Simulation summary

We ran r2SCAN on Ti (No. 225) and found that its single-crystal elastic constant C44 is 66.08 GPa, its VRH Poisson's ratio is 0.343, its longitudinal wave velocity of the polycrystalline aggregate is 5.975 km s⁻¹, its isotropic aggregate VS is 2.919 km s⁻¹ and its θD^el is 376.9 K. In the lab, Ti (P63/mmc) shows a Poisson's ratio of 0.34 (>99% purity), a longitudinal speed of sound of 6.07 km/s (298 K) and a transverse speed of sound of 3.12 km/s (at room temperature). In the lab, Ti (α, A3, P63/mmc) shows a Debye temperature of 415 K.
We ran rigid-ion Morse (force field) on geikielite (MgO3Ti) and found that its single-crystal elastic constant C44 is 56.58 GPa.